Computed values

Compound; Symmetry; System; Theory; Remark; Result; measured
monoclinic LiV2O4; P2/m; -; vdW-DF; -; E_f -2.51 eV per atom; -
rhombohedral Ni3Fe; R-3m; -; CHGNet 0.3.0 (machine-learned potential); -; atomic volume 10.8 Å³/atom; Ni3Fe (Pm-3m): volume 11.14 Å³/atom (diffraction)
monoclinic ordered Hf0.25Zr0.25Ti0.5O2; Pm; +1.5% [010] uniaxial strain; GGA-PBEsol; -; calculated minimum vertical band gap 2.819 eV; -
Ba3ZrTi2O9; Pmm2; -1.6% uniaxial strain along [010]; rigid-ion Morse (force field); doubtful; atomic volume 13.4 Å³/atom; -